| Crystal | Symmetry | System | Functional | Computed bandgap energy [eV] | observed |
|---|---|---|---|---|---|
| In3GaP2Sb2 | C2 | - | evGW@r²SCAN | 0.95 | - |
| As2BaCa2OSr | No. 107 | with the lattice vectors of BaSrCa2Sb2O | RS-DDH | 1.80 | - |
| SSeTe2V2 | No. 160 | with the lattice vectors of Zr2SSeTe2 | PBEsol+DMFT | 0.00 | - |
| FrHgLiS2 | No. 119 | shear strain of +0.75% between the [110] and [001] directions | hybrid DFT (HSE06) | 2.06 | - |
| Ir3Sc | No. 221 | with the lattice vectors of VIr3 | HSE12 | 0.00 | - |
| CoCuNiSn2 | No. 156 | (11-20) biaxial strain, ε_∥ = +2%, ε_⊥ = 0 | HISS | 0.00 | - |
| O8P2SrZr | No. 12 | with the lattice vectors of BaZrP2O8 | DFT-PBEsol | 4.12 | - |
| Li3Na3Po2Te | No. 44 | +0.75% axial strain in the [001] direction | mTASK | 4.70 | - |
| LuNb2O8Sc | No. 8 | with the lattice vectors of LuAlNb2O8 | TPSSh | 4.35 | - |
| NbTa2W3 | No. 164 | - | hybrid DFT (HSE06) | 0.00 | - |
| RhTa4 | No. 87 | - | DFT-PBEsol | 0.00 | - |
| AuCa2Pd | No. 123 | - | DFT-PBEsol | 0.00 | - |
| Pt4Si3SnTi4 | No. 121 | - | r²SCAN50 | 3.49 | - |
| Ag2Al2La | No. 139 | at a pressure of 6 GPa | OFR2 | 0.00 | - |
| Mg2BrI3 | Pm | -1.5% uniaxial strain along [010] | HSE06+D3 | 4.48 | - |
| MgZn4S3Te2 | Imm2 | on the lattice of CdZn4S3Te2 | hybrid DFT (HSE06) | 1.87 | - |
| LuNaO2 | No. 194 | - | WC | 3.41 | - |
| CaInLiY | No. 216 | with the lattice vectors of CaLiScIn | HSE12s+SOC | 0.00 | - |
| S2Se2TaW | No. 156 | +3% biaxial strain parallel to (0001) | HSE06+D3(BJ) | 0.00 | - |
| NaSr2CsCl6 | R3 | - | hybrid DFT (HSE06) | 6.43 | - |
| S2Zr | No. 11 | - | DFT (r2SCAN) | 1.34 | S2Zr (1T, P-3m1): band gap 1.7 eV |
| Cs3F2Cl | P-3m1 | - | HISS | 6.94 | - |
| AlCu6Mg | No. 187 | - | DFT (LDA) | 0.00 | - |
| AlO3Y | No. 155 | - | DFT (r2SCAN) | 4.84 | - |